Task: estimate the GFN1-xTB (tight binding) result for Al2GaBAs4 [P-42m] (-1.2% biaxial strain in the (001) plane).
Answer: volume per atom 19.6 A^3/atom

Q: What does GGA-PBE give for N6Nb5 [P63/mcm]?
A: The volume per atom is 11.2 A^3/atom.
As measured, N6Nb5 (P63/mcm) has a volume of 11.02 Å³/atom (diffraction).